First-principles data

silver gallium ditelluride (No. 115); PBEsol; elastic constant C44: 23.21 GPa; Poisson's ratio (Hill average): 0.353; longitudinal speed of sound in a polycrystal: 3.419 km/s; transverse speed of sound in a polycrystal: 1.631 km/s; elastic Debye temperature: 175.9 K [experiment: AgGaTe2 (I-42d): longitudinal speed of sound = 2.99 km/s; AgGaTe2 (chalcopyrite, I-42d): Debye temperature = 212 K]
CaSn2Te3 (No. 71); PET-OMat-S (machine-learned potential); shear modulus (Hill average): 21.37 GPa; Young's modulus (Hill average): 54.10 GPa; Poisson's ratio (Hill average): 0.266; longitudinal speed of sound in a polycrystal: 3.488 km/s; transverse speed of sound in a polycrystal: 1.970 km/s; elastic Debye temperature: 203.0 K
Rb2YScS4 (No. 164); GW (G0W0 from r2SCAN); calculated band gap: 3.8 eV
GeGaSbSe (No. 156); BEEF-vdW; bulk modulus: 16 GPa
CaMg3As2N6 (No. 1); PBEsol (remark: without LO-TO splitting); highest zone-center phonon: 843 cm-1
Ga3P2As (No. 156), under biaxial strain of +3% in the (0001) plane, other dimensions fixed; r2SCAN0; calculated smallest direct gap: 2.498 eV
Ca4TeO3 (Pm-3m); PET-MAD-S 1.6 (machine-learned potential); shear modulus (Hill average): 49.66 GPa; Young's modulus (Hill average): 119.7 GPa; highest zone-centre vibration of the computed cell: 420.4 cm⁻¹; Poisson's ratio (Hill average): 0.205; longitudinal speed of sound in a polycrystal: 6.124 km/s; transverse speed of sound in a polycrystal: 3.731 km/s
B2NP (No. 26), +2.4% isotropic strain within the (001) plane; r2SCAN; lattice constant a: 2.954 Å; lattice constant b: 5.151 Å; lattice constant c: 4.770 Å; density: 3.047 g/cm³; mean distance to the nearest neighbour: 1.726 Å; shortest distance from P to its first shell of neighbours: 1.929 Å
K3Cu3Sb2 (R-3m); PET-OMAD-S (machine-learned potential); formation energy: -0.2 eV/atom
η-trimanganese dinitride (No. 139), under biaxial strain of +3% in the (001) plane, other dimensions fixed; r2SCAN+rVV10; calculated band gap: 0.0 eV
Pb3SnO (No. 221); PBEsol; lowest optical phonon at the zone centre (negative if imaginary): 34.59 cm⁻¹
MoPt4 (No. 87); PET-OMat-S (machine-learned potential); bulk modulus: 258 GPa
LuTi2Al3Ga (No. 42); PET-OMAD-S (machine-learned potential); volume: 17 Å³/atom
V4Cr (R-3m); PBEsol; volume: 13 Å³/atom
TiSi3C4 (P3m1), +1.6% uniaxial strain along [1-100]; GAM; energy relative to the unstrained cell: 3.199 meV/atom; uniaxial stress, positive in tension: 6.138 GPa
Ba2SrY4O9 (No. 146); PBEsol; electron effective mass: 0.44 m_e
Li3Ga (No. 225); SevenNet-l3i5 (machine-learned potential); volume: 16 Å³/atom
Cd2AsCl (No. 122); HISS; volume: 29 Å³/atom
HfAl2Mn3 (No. 123); TASK; calculated band gap: 0.0 eV
Sc2ZrZn3 (P4/mmm); vdW-DF-C09; calculated band gap: 0.0 eV
ordered Mg0.75Zn0.25Se0.5Te0.5 (No. 5); PBEsol+D3(BJ); electron effective mass: 0.15 m_e
Sc3In3AlGaN8 (P2/m); PBEsol; transverse speed of sound in a polycrystal: 4.196 km/s; elastic Debye temperature: 621.9 K
CuRhF4 (Cmmm); r2SCAN+D3(BJ) (remark: without LO-TO splitting); highest zone-center phonon: 491 cm-1
Co2WSi6 (C222); r2SCAN; density of states within about 0.2 eV of the Fermi level: 0.704 states/eV per atom
LaCuSb (P-6m2), on the lattice of LaPtSb; HSE06; density of states within about 0.2 eV of the Fermi level: 0.662 states/eV per atom; mean Fermi velocity: 3.896 10⁵ m/s
CoNi2Cu (No. 123); PBEsol; density of states within about 0.4 eV of the Fermi level: 0.984 states/eV per atom; spin polarisation near the Fermi level: -54.18 %; largest spin moment on one atom: 1.692 μB
LaY2Cu3O6 (No. 12); N12 (remark: doubtful); electron effective mass: 0.96 m_e
Sc6Sn2SiTe3 (No. 12), at 1 GPa; PET-OMAD-S (machine-learned potential); lowest optical phonon at the zone centre (negative if imaginary): 63.29 cm⁻¹
ordered HgS0.75Se0.25 (No. 31); PBEsol; lattice constant a: 8.403 Å; lattice constant b: 7.275 Å; lattice constant c: 6.857 Å; density: 7.745 g/cm³; mean distance to the nearest neighbour: 2.555 Å
BiNbO4 (P-1); r2SCAN; mean electronic relative permittivity: 5.738; long-wavelength refractive index (mean over directions): 2.395
Rb2Mg2AsBi (No. 99); PBEsol; volume: 32 Å³/atom
RbK3Na4S4 (I4mm), +5.4% shear strain between [100] and [001]; HSE06; calculated band gap: 3.5 eV